| Formula | Space group | Case | Theory | Computed minimum direct band gap [eV] | expt. |
|---|---|---|---|---|---|
| Al3B5N8 | Pmm2 | - | LDA | 2.655 | - |
| Hg2CrO4 | C2/c | - | PBEsol | 1.050 | - |
| MgZnO2 | P4/mmm | -2.25% biaxial strain in the (100) plane, other dimensions held | HSE06@PBE | 4.553 | MgZnO2 (alloy, P63mc): band gap = 4.5 eV (film) |
| PdS2 | - | sheet | HSE06@PBE | 2.596 | - |
| wurtzite BAs | - | +2% biaxial strain parallel to (0001), zero out-of-plane strain | HSE06@PBE | 2.377 | unstrained BAs (zinc blende, F-43m): smallest direct gap = 4.12 eV (300 K, spectroscopic ellipsometry) |
| wurtzite GaP | P63mc | +0.8% biaxial strain in the (10-10) plane | GW (G₀W₀@PBE) | 1.993 | GaP (P63mc): band gap = 2.19 eV (nanostructure, film, 10 K, photoluminescence excitation) |
| CdZn2S2Se | Imm2 | at the lattice parameters of MgZn2S2Se | HSE06@PBE | 2.336 | - |
| AlB3N4 | Imm2 | - | HSE06@PBE | 4.562 | - |